First-principles data

At the GGA-PBEsol level, 19H-SiC shows a lattice parameter a of 3.078 angstrom, a unit-cell edge length c of 47.84 angstrom, a density ρ of 3.223 g/cc, an average nearest-neighbor distance ⟨dNN⟩ of 1.885 angstrom and a shortest distance between silicon and a neighbouring atom of 1.883 angstrom. When SiC (P3m1) is measured, a = 3.073, c = 47.75 Å (α, 19-layer). When SiC (2H, P63mc) is measured, the density is 3.214 g/cm³.
According to PET-OMat-S (machine-learned potential), LiMnVF6 (space group #102) (-0.75% biaxial strain parallel to (110)) has a mean atomic volume of 12.2 Å³/atom. Experiment gives unstrained LiMnVF6 (P42nm) a volume of 11.72 Å³/atom (293 K, diffraction).
At the LDA level, PtCoAl2 (space group #225) shows a softest optical mode frequency at q = 0 (negative if unstable) of 153.9 cm^-1.
According to PET-OMat-S (machine-learned potential), CoAg (space group P63/mmc) has a C44 of 33.44 GPa, a Voigt-Reuss-Hill Poisson ratio ν_VRH of 0.346, an aggregate compressional wave velocity VP of 4.407 km s⁻¹, a transverse acoustic velocity vT in polycrystalline form of 2.137 km s⁻¹ and a θD from the mean sound velocity of 292.9 K.
According to GGA-PBEsol, ThCo2 (space group #191) has a mean atomic volume of 17.1 Å³/atom.
According to HSE, CdIn2SiO6 (space group #87) (at the lattice parameters of MgIn2SiO6) has a calculated band gap Eg of 1.67 eV.
At the GGA-PBE level, Co5Pd3 (space group #187) shows a mean atomic volume of 12.7 Å³/atom.
At the LDA level, TiTaCoAl3 (space group #38) (+2.25% biaxial strain parallel to (010)) shows a mean atomic volume of 14.5 Å³/atom.
According to HSE, CdZnSSe (space group #156) has a calculated band gap Eg of 1.61 eV. Experiment gives Cd0.5Zn0.5S0.5Se0.5 (wurtzite, P63mc) a band gap of 2.45 eV (film, 300 K, optical transmission).
According to MACE-MPA-0 (machine-learned potential), IrCo3Si4 (space group R3) (-3% biaxial strain in the (0001) plane, other dimensions held) has an energy difference ΔE with respect to the unstrained lattice of 41.85 meV atom⁻¹ and an average in-plane stress (σxx + σyy)/2 (tensile > 0) of -21.53 GPa.
According to PBE+U, Na2Ca2V3O10 (space group #139) has a net magnetization of 0.06 μB/atom.
At the LDA level, Ti2TaMoAl12 (space group #123) ([110]–[001] shear strain: +3%) shows a DOS near EF (about ±0.4 eV) of 0.357 states/eV per atom.
At the GGA-PBE level, SiGe (space group Pmma) (+1.2% biaxial strain in the (100) plane) shows a mean atomic volume of 22.5 Å³/atom.
According to PET-OMat-S (machine-learned potential), V3Ge (space group #194) has a formation energy of -0.21 eV/atom. Experimentally, V3Ge (cubic, Pm-3n) has a formation enthalpy of -141.2 kJ/mol (298 K).
At the PET-OMAD-S (machine-learned potential) level, PdAgCuSb (space group #156) shows a formation energy of 0.11 eV/atom.
According to MACE-MPA-0 (machine-learned potential), Rh2S3 (space group #167) (remark: without LO-TO splitting) has a maximum zone-center phonon frequency (no LO-TO splitting) of 305 cm^-1.